Simulation summary

Compound; Space group; Theory; Remark; Result; experiment
defect antifluorite FeLi5O4; -; r2SCAN+U; -; computed least direct gap 3.39 eV; -
rhombohedral InTmTl2Br6; R3; HSE06; 4f levels left out; "computed least direct gap 3.33 eV; computed band gap with spin-orbit coupling 3.13 eV; computed least direct gap with spin-orbit coupling 3.20 eV"; -
alpha-TiNI; -; HSE06; -; "computed least direct gap 0.54 eV; computed band gap with spin-orbit coupling 0.47 eV; computed least direct gap with spin-orbit coupling 0.47 eV"; -
cubic AlN; Fm-3m; HSE06; -; "computed least direct gap 7.27 eV; computed band gap with spin-orbit coupling 6.07 eV"; "AlN (2H, P63mc): band gap 6.2 eV (direct); AlN (F-43m): smallest direct gap 5.93 eV (film, spectroscopic ellipsometry)"
orthorhombic In4IBr3; Cmmm; HSE06; -; "computed least direct gap 1.38 eV; computed band gap with spin-orbit coupling 1.33 eV; computed least direct gap with spin-orbit coupling 1.33 eV"; -
Pb(IO3)2; Pbcn; HSE06; -; "computed least direct gap 3.95 eV; computed band gap with spin-orbit coupling 3.68 eV; computed least direct gap with spin-orbit coupling 3.83 eV"; -
orthorhombic Zn2La2O5; Pnma; HSE06; -; "computed least direct gap 3.40 eV; computed band gap with spin-orbit coupling 3.40 eV"; -
triclinic MgK2Si4O10; P-1; r2SCAN; -; computed least direct gap 5.10 eV; -
orthorhombic V3NbSe2S6; Pmm2; HSE06; -; computed least direct gap 0.64 eV; -
Fr2RhO3; Cmcm; HSE06; -; computed least direct gap 2.07 eV; -
triclinic C15H17NO4; P-1; HSE06; -; "computed least direct gap 4.00 eV; computed band gap with spin-orbit coupling 3.90 eV"; -
monoclinic VCa5O6; C2/m; GW (G₀W₀@r2SCAN); -; "computed least direct gap 3.30 eV; computed band gap with spin-orbit coupling 3.27 eV; quasiparticle weight at valence top 0.68; quasiparticle weight at conduction bottom 0.79"; -